DFT results

Compound; Symmetry; Case; experimental value; Functional; Remark; Result
α-quartz SiO2; -; Ir incorporated on the Si sublattice (IrSi), charge -3, spin 1, about C1 symmetry, nucleus: O with 1 Si at 1.56 Å and 1 Ir at 2.18 Å, 2.18 Å from the atom with the most spin; -; r2SCAN on HSE06 geometries; "the ground state is unsure; in a test radical the isotropic part was over 25% off the all-electron value"; "isotropic hyperfine parameter a for ¹⁷O -63.2 MHz; ¹⁷O anisotropic HFCC A_aniso (A∥ = A_iso + 2A_aniso) -9.84 MHz"
bare Ru(0001) versus amorphous SiO2 with 4.1 OH per nm²; -; "initial uptake of (1-ethyl-1,4-cyclohexadiene)(ethylbenzene)ruthenium after the inhibitor aniline (100 Pa; a full layer wherever it stays), precursor at 10 Pa"; -; transition-state theory on optB88-vdW//r2SCAN+rVV10 (no better than guessing on published processes); "r2SCAN+rVV10 missed its lab check on sticking probabilities; first steps on ideal surfaces, not a film's selectivity; one patch of a glass that a learned potential made; the limits are for a further step that takes 1 s or no time; the reference surface relaxed to a lower form; the slab has a lower form; this approach missed its lab check on selectivity; uptake on Ru(0001) is rough; uptake on SiO2 is rough"; "lower estimate of log10 of the relative uptake rate, Ru(0001) vs. SiO2, at T = 250 °C -6.9; lower estimate of log10 of the relative uptake rate, Ru(0001) vs. SiO2, at T = 350 °C -6.4; upper estimate of log10 of the uptake rate on Ru(0001) relative to SiO2 at 250 °C -2.4; upper estimate of log10 of the uptake rate on Ru(0001) relative to SiO2 at 350 °C -0.6"
Hf(HBr)(NH2)Br adsorbed on Hf/N-terminated HfN(100); -; -; -; rev-vdW-DF2; the program warned about an electronic state; "shortest Hf-N distance (adsorbate Hf, surface N) 2.08 Å; minimum Hf-Hf bond length between adsorbate and surface 3.07 Å; shortest Br-Hf distance (adsorbate Br, surface Hf) 2.83 Å; shortest N-Hf distance (adsorbate N, surface Hf) 2.30 Å; max. Hf-Br bond length (adsorbate) 2.79 Å; intramolecular Br–H bond length of the adsorbed species 1.61 Å"
amorphous InGaZnO4 of low density (5.24 g/cm³); -; O atom (bonded to 1 Ga and 2 Zn at 1.80 to 1.92 Å), defect-free, quenched sample 8; -; LAK on r2SCAN geometries; "such values missed their lab check; a learned potential made the glass"; ¹⁷O C_Q -4.05 MHz
amorphous indium gallium zinc oxide with an atomic ratio of In:Ga:Zn = 3:1:2; -; "In atom (bonded to 5 O; 3.96 Å from the defect) at interstitial H (charge -1; as a hydroxyl; nearest metals In at 2.7 Å, In at 2.8 Å, In at 2.8 Å, Ga at 2.9 Å and Zn at 3.3 Å)"; -; DFT-r2SCAN; "such values missed their lab check, which had only other elements; a learned potential made the glass; it may ionize in a larger cell; metals trap two of the electrons, and in HSE06 such forms are almost never as stable as charge +1"; "indium-115 quadrupolar coupling C_Q 265 MHz; EFG asymmetry parameter η 0.32"
NO at the CH3-terminated Si(111) surface, one CH3 per topmost Si; -; non-dissociative adsorption, θ = 0.87 nm⁻²; -; r2SCAN+rVV10; "the gap nearly closes, so it's sensitive to the cell and method; at best metastable, as a reacted form is lower in r2SCAN+rVV10"; "closest nonbonded contact between adsorbate N and surface H 2.57 Å; largest N-O bond length change upon adsorption 0.002 Å"
gas-phase reaction CH3NC(CH3)NCH2 → CH3CNCH3 + CH2N; -; -; -; optB88-vdW//PBE0-D3(BJ); not checked against measurements; ΔH_298K of reaction 296.9 kJ mol⁻¹
gaseous tris(acetylacetonato)rhodium (Rh(acac)3); -; "C atom (bonded to 3 H and C; one of 6 alike), molecule in vacuo"; -; r2SCAN on r2SCAN+rVV10 geometries; -; "atoms-in-molecules (AIM) charge on C in the ground state -0.01 e; Bader charge on C in the core-hole state, including the charge of the hole -1.13 e"
TaSi2; P6422; (10-12) surface, outer planes as cut: TaSi/Si/Si/Si at depths of 0.0/0.4/0.8/0.9 Å; TaSi2 (P6422): work function = 4.75 eV; r2SCAN+rVV10//rev-vdW-DF2; not checked against measurements; workfunction 4.43 eV
ZnO; -; H interstitial migration, path: the lowest for long-range travel, charge +1; -; DFT-r2SCAN; not checked against measurements; activation barrier for hopping 0.72 eV
bare Cu(111); -; "C atom (bonded to O and 2 C, and to Cu of the surface; C-O 1.44 Å, C-C 1.47 to 1.52 Å, C-surface Cu 2.05 Å) of intact adsorbed hexafluoroacetylacetone (enol), coverage 1.14 per nm²"; -; r2SCAN ΔSCF on r2SCAN+rVV10 geometries; not checked against measurements; "core-level C 1s binding-energy shift (relative to C bonded to O and 2 C in gaseous Hhfac, 1.31, 1.36 and 1.52 Å from its heavy neighbours, after adding the adsorbate-free surface's work function) -4.15 eV; initial-state part of the C 1s shift (relative to C bonded to O and 2 C in gaseous Hhfac, 1.31, 1.36 and 1.52 Å from its heavy neighbours, after adding the adsorbate-free surface's work function) -1.04 eV; final-state (screening) part of the C 1s shift (relative to C bonded to O and 2 C in gaseous Hhfac, 1.31, 1.36 and 1.52 Å from its heavy neighbours, after adding the adsorbate-free surface's work function) -3.11 eV"
otherwise H-covered Si(110); -; reaction SiH3CH3(g) → SiH2CH3* + H* (dissociative adsorption) at two bonded surface atoms (bare Ge and bare Ge), 1.25 nm² cell; -; HSE06-D3(BJ)//r2SCAN+rVV10 with a ωB97M-V cluster correction; r2SCAN+rVV10 missed its lab check on barriers; "energy barrier measured from the adsorbed state 0.83 eV; apparent barrier referenced to separated reactants 0.33 eV; reverse reaction barrier 2.20 eV; maximum uphill energy along the reaction pathway, from any state to any later one 0.83 eV"
NH3-aided aqueous reaction of water with the SiGe model cluster SiH2(GeH3)-GeH3 that breaks the Si–Ge bond; -; explicit solvation by 3 extra waters, 1 molar etchant, direct channel, not via an adduct; -; ωB97M-V/SMD//B3LYP-D4; "this method missed its lab check; ωB97M-V's barriers for Ge and SiGe are far above those from measured etch rates"; "Δ‡G at 25 °C (greatest increase from the reactants or any preceding local minimum) 78.0 kJ mol⁻¹; common logarithm of the transition-state theory (TST) rate per bond per second in 1 molar etchant at 25 °C -0.9; base-10 logarithm of the second-order rate constant per bond in L/(mol·s) from the Eyring equation at 25 °C and infinite dilution -0.9"
gas-phase dissociative ionization e⁻ + GeMe3(OSiMe3) → GeMe2(OSiMe3)⁺ + CH3 + 2 e⁻; -; -; -; PBE0-D3(BJ)//ωB97X-D3(BJ); not checked against measurements; thermochemical reaction threshold ΔE(0 K) 9.50 eV
conversion of [Hf(OH)4(H2O)2] to [Hf(H3SiO4)(OH)3(H2O)2] in water with uptake of H4SiO4 and release of H2O; -; ligand, in any protonation state: silicate; -; r2SCAN-D4/SMD//B3LYP-D4 with no outer waters; not checked against measurements, and ωB97M-V/SMD's mean absolute error on binding constants is 8.1 log units; base-10 logarithm of the equilibrium constant at 25 °C 4.1
surface reaction HN(CH3)2_ads → N(CH3)2_ads + H_ads on NiAl(110), Al/Ni termination; -; -; -; harmonic transition-state theory on RPBE//rev-vdW-DF2; -; "log10(k_f/s⁻¹) at 200 °C 2.9; log10(k_f/s⁻¹) at 300 °C 4.7; log10(k_f/s⁻¹) at 400 °C 5.9; log10 of the backward rate constant in site⁻¹ s⁻¹ at 300 °C and unit coverages 9.0; base-10 logarithm of the reactive sticking coefficient at 300 °C -9.6"
dissociative electron attachment to gas-phase OsOF3 yielding OsOF2⁻ + F; -; -; -; CCSD(T)//ωB97X-D3(BJ); "not checked against measurements; some of this molecule's thresholds have a large triples correction"; thermochemical reaction threshold ΔE(0 K) 1.19 eV
F-modified m-HfO2(001) with 7.6 nm⁻² bridge-bonded F, after 2:1 F-for-O substitution of 2.8 O nm⁻²; -; cell area 1.05 nm²; -; HSE06//r2SCAN+rVV10; "a rebuilt layer, which a real surface needn't reach; the starting surface has a lower form"; "E_VBM − E_vac of the slab -9.84 eV; LUMO energy of the slab with respect to the vacuum level -3.97 eV"
gaseous MoO2Cl2(NHMe2); -; name: dichloro(dimethylamine)dioxomolybdenum; -; ωB97M-V//ωB97X-D3(BJ); -; "E⁺(R_cation) − E⁺(R_neutral) for a cation made of weakly interacting fragments -1.94 eV; ΔE for anion relaxation from the neutral equilibrium structure -0.52 eV"
Sn-doped GaN (P63mc, 1.39% of Ga sites substituted, 6.1×10²⁰ cm⁻³); -; periodic dopants in charge state q = 0, undoped lattice parameters from r2SCAN, w/o SOC; -; LAK on r2SCAN geometries; not checked against measurements; free-electron count per dopant 1
reaction Me-amd* → CH3NC(CH3)NCH2* + H* on Ru(10-11); -; Me-amd: N,N'-dimethylacetamidinate; -; optB88-vdW//rev-vdW-DF2; not checked against measurements; reaction energy E_rxn, non-interacting separate adsorbates -0.25 eV
bare Pt(111) surface; -; "reaction [C6H6N]H* + HfCl4 → [C6H6N]HfCl3* + HCl at a full inhibitor layer of aniline (bound by aniline → aniline*; 1.8 per nm²), 10 Pa gas pressure, 1.67 nm² cell"; -; transition-state theory on r2SCAN+rVV10; "not checked against measurements; no saddle was found; the products lie above the transition state; with estimated vibrations"; "common logarithm of the net per-site reaction rate in s⁻¹ at 150 °C, competition from other reactions ignored -9.4; common logarithm of the net per-site reaction rate in s⁻¹ at 250 °C, competition from other reactions ignored -5.5; common logarithm of the net per-site reaction rate in s⁻¹ at 350 °C, competition from other reactions ignored -4.3"
B4C; Cm; Cl on C's site, on the 2a site with 4 B neighbours at a mean 1.56 Å; -; DFT-HSE06; -; "nearest-neighbour distance d_NN of Cl (neighbour: B), charge 0 1.85 Å; displacement of Cl from the lattice site in charge state 0 0.27 Å; nearest-neighbour distance d_NN of Cl (neighbour: B), charge -2 1.85 Å; displacement of Cl from the lattice site in charge state -2 0.27 Å"
N-bound MoF5 fragment from the reaction of MoF6 with surface N-H (byproduct HF) on amorphous Si3N4 having 4.3 NH2 and 4.3 NH per nm²; -; H2 adsorbed, supercell area of 1.16 nm²; -; transition-state theory on r2SCAN+rVV10; "not checked against measurements; one patch of a glass that a learned potential made; the precursor's own reaction is doubtful; the slab has a lower form"; "log10(A_des / s⁻¹) for molecular desorption at 250 °C 12.6; log10 k_des (k_des in s⁻¹) for desorption of the intact molecule at 150 °C 12.7; log10 k_des (k_des in s⁻¹) for desorption of the intact molecule at 250 °C 12.7; log10 k_des (k_des in s⁻¹) for desorption of the intact molecule at 350 °C 12.6; log10 k_des (k_des in s⁻¹) for desorption of the intact molecule at 450 °C 12.6"
single Sn atom on freestanding 1H-WS2 monolayer with two adjacent S vacancies in the top S layer; -; -; -; r2SCAN+rVV10; this method missed its lab check; "E_b at the lowest-energy site, relative to the free atom (positive = bound) 3.13 eV; ΔE_TS for atom permeation, referenced to the gas-phase atom 2.62 eV; adsorption energy at the most stable site relative to bulk Sn, negative if more stable than the bulk 0.26 eV; transition-state energy for passing through the sheet, relative to bulk Sn 6.01 eV; energy at the most stable site relative to an adatom on the pristine sheet -2.12 eV; energy change from an adatom on the pristine sheet to the transition state for crossing the sheet 3.64 eV"
Al0.67Sc0.33N (wurtzite), Gd content 2.08% of cation sites; -; stress-free, single Al31Sc16GdN48 special quasirandom structure, lowest-barrier path found without constraints for polarization reversal in 48 formula units; -; r2SCAN+rVV10; 4f levels left out; "average volume per cation in the transition-state structure 23.63 Å³; transition-state c/a ratio 1.526; calculated E_g (at the transition state) 3.07 eV"
SiH4 on an otherwise clean Co(0001) surface; -; coverage 1.19 per nm², reacted: split into SiH3 (on Co) and H (on Co), 1 Si-H bond opened; -; RPBE; the same calculation in r2SCAN+rVV10 missed its lab check; adsorption energy with surface reaction, referenced to the gas-phase molecule (exothermic negative) -1.33 eV
flat, adsorbate-free fcc Rh(110) surface; -; primitive surface unit cell; -; r2SCAN + Boltzmann transport; this method missed its lab check; "complement of the specularity parameter, 1 - p (0 for specular scattering) 0.519; current-direction-averaged slope of film resistivity versus inverse thickness per surface, thick-film limit 3.10 μΩ cm nm; (ρ_film − ρ_0)·t/2 for a thick film with two identical surfaces, j ∥ [1-10] 2.33 μΩ cm nm; (ρ_film − ρ_0)·t/2 for a thick film with two identical surfaces, j ∥ [001] 3.86 μΩ cm nm; non-specularity 1 − p of electron scattering, unrelaxed geometry (0 if specular) 0.583; surface-scattering contribution to the resistivity–thickness product per surface, thick-film limit, for fully diffuse scattering (p = 0) 5.97 μΩ cm nm"
amorphous indium gallium zinc oxide with an atomic ratio of In:Ga:Zn = 2:1:1; -; "O atom (bonded to 1 In, 1 Ga and 1 Zn; 2.85 Å from the defect) at an O vacancy (charge 0; the missing O was bonded to 1 In and 2 Ga; nearest metals In at 1.5 Å, Ga at 1.7 Å, Ga at 2.8 Å, Zn at 3.2 Å and Zn at 3.3 Å)"; -; DFT-r2SCAN; "such values missed their lab check; a learned potential made the glass"; "¹⁷O C_Q 5.14 MHz; EFG asymmetry parameter η 0.51"
pair of neutral K and Ni atoms in vacuum; -; most stable electronic state found; -; scalar-relativistic r2SCAN; -; "E_HOMO at R = 0.5 Å -2.89 eV; E_HOMO at R = 0.6 Å -2.34 eV; E_HOMO at R = 0.7 Å -2.78 eV; E_HOMO at R = 0.8 Å -3.19 eV; E_HOMO at R = 0.9 Å -3.42 eV; E_HOMO at R = 1 Å -3.46 eV"
otherwise bare Si(001)-(2×1) with one C atom immediately beneath the site; -; reaction H* + H* → H2(g) (recombinative desorption) at neighbouring atoms of two dimers in one row (Si-H and Si-H), surface supercell of 2.36 nm²; -; r2SCAN+rVV10; "a bare dimer is flat rather than buckled in some state; a state with two lone dangling bonds may have a lower, spin-polarized form"; zero-point energy correction to the reaction energy to the separated products -0.17 eV
amorphous indium gallium zinc oxide with an atomic ratio of In:Ga:Zn = 5:1:6; -; Zn atom (bonded to 4 O at 1.93 to 2.25 Å), pristine structure from quench run 2; -; LAK on r2SCAN geometries; "such values missed their lab check; a learned potential made the glass"; ⁶⁷Zn quadrupolar coupling constant C_Q 26.7 MHz